Simulation summary

M08-SO gives Pb2MgSe3 (Immm) a calculated band gap of 2.6 eV. HISS predicts that Pd₂BiTe (P6̄m2) (+2.4% uniaxial strain along [1-100], other dimensions held) has a calculated band gap of 0.0 eV. r²SCAN gives Ag3GeS4 (Pmn21) (-2% uniaxial strain along [001]) a reflectance at 589 nm of 12.95 %, a refractive index at 589 nm of 2.107, an extinction coefficient at 589 nm of 0.167, a refractive index at 193 nm of 2.253 and an extinction coefficient at 193 nm of 1.339. r²SCAN gives tetragonal SrRuO₃ (I4/mcm) (at 3 GPa) a density of states within about 0.2 eV of the Fermi level of 0.240 states/eV per atom, a spin polarisation near the Fermi level of -89.18 % and a largest spin moment on one atom of 1.423 μB. In the lab, SrRuO3 (Pnma) at ambient pressure shows an ordered moment of 1.4 μB (for Ru, neutron powder diffraction). GGA-PBEsol predicts that Mn₄ZrFe₅ (P4/mmm) (at 6 GPa) has a density of states within about 0.2 eV of the Fermi level of 1.250 states/eV per atom, a spin polarisation near the Fermi level of 46.20 %, a shear modulus (Hill average) of 83.28 GPa, a Young's modulus (Hill average) of 225.2 GPa, an elastic constant C11 of 311.2 GPa and an elastic constant C12 of 230.1 GPa. HSE06 gives Mn₄Pt₄Ni (I4/mmm) (remark: not the ground state) a calculated band gap of 0.0 eV. HSE06 gives LaYTa₂O₈ (P2) (+3.6% shear strain between [010] and [001]) a calculated band gap of 5.6 eV. HSE06 gives MgSn₅Se₆ (C2/m) (+1.8% shear strain between [100] and [010]) a calculated band gap of 0.4 eV. r²SCAN predicts that Ge7Si2C (R3m) (at 3 GPa) has a volume of 19 Å³ per atom. RPA@r²SCAN gives PtSe2 (P21/c) an energy of formation of -0.3 eV per atom. HSE06 gives LaNi₇O₁₂ (Im3̄) (at 3 GPa) a largest spin moment on one atom of 1.125 μB. PBEsol+D3(BJ) gives SiS₂ (I4/mcm) (on the lattice of SiSe2) (remark: doubtful: it relaxed to a cell whose proportions differ from the given one's by over 8%) a mean electron mass of 0.55 electron masses. r²SCAN gives Y₃CuSe₆ (P1̄) (+3% uniaxial strain along [001]) a volume of 26 Å³ per atom. OFR2 gives MgWMn₂B₄ (Pmmm) a density of states within about 0.2 eV of the Fermi level of 0.504 states/eV per atom. GGA-PBEsol gives AgCuZn4 (C2/m) a lowest optical phonon at the zone centre (negative if imaginary) of 86.05 cm⁻¹. SOGGA predicts that Ti₆In₂N (P3̄m1) has an energy of formation of -0.7 eV per atom. PET-OMat-S (machine-learned potential) predicts that Ga₄B₃N₆Sb (R3m) has an elastic constant C11 of -61.34 GPa, an elastic constant C12 of 416.8 GPa, an elastic constant C13 of 93.90 GPa, an elastic constant C33 of 292.0 GPa and an elastic constant C44 of 38.63 GPa. r²SCAN+D3(BJ) predicts that C4H8N10O8 (P-1) (+3% biaxial strain in the (001) plane) has an energy relative to the unstrained cell of 1.688 meV/atom and a mean in-plane stress, positive in tension of 0.922 GPa. GGA-PBEsol predicts that Zr₄V₄SiGe₃ (Pm) has a density of states within about 0.4 eV of the Fermi level of 0.704 states/eV per atom, a shear modulus (Hill average) of 92.02 GPa, a Young's modulus (Hill average) of 232.2 GPa, a Poisson's ratio (Hill average) of 0.262, a longitudinal speed of sound in a polycrystal of 6.426 km/s and a transverse speed of sound in a polycrystal of 3.650 km/s. GGA-PBEsol predicts that Tl2RbAsF6 (Fm-3m) has a mean electron mass of 0.74 electron masses. AM05 predicts that L10 PtMn (+3% biaxial strain in the (100) plane) has a calculated band gap of 0.0 eV. Measurements on unstrained PtMn (P4/mmm) find a band gap of 0 eV (metallic, no gap). PET-MAD-S 1.6 (machine-learned potential) gives LaCdPS (R3̄m) (on the lattice of LaZnPS) a shear modulus (Hill average) of 26.29 GPa, a Young's modulus (Hill average) of 70.55 GPa, an elastic constant C11 of 113.1 GPa, an elastic constant C12 of 67.72 GPa, an elastic constant C13 of 55.30 GPa and an elastic constant C33 of 92.48 GPa. HSE06 predicts that Cd₈S₅Se₂Te (P3m1) has a density of 5.075 g/cm³, a mean distance to the nearest neighbour of 2.586 Å, a lattice constant a of 4.265 Å, a lattice constant c of 27.94 Å and a mean distance from the Cd site to its 4 nearest neighbours of 2.617 Å. r²SCAN predicts that Ca₂Ni₃ (P3̄m1) has an elastic constant C33 of 55.07 GPa, an elastic constant C44 of 8.51 GPa and a Poisson's ratio (Hill average) of 0.284.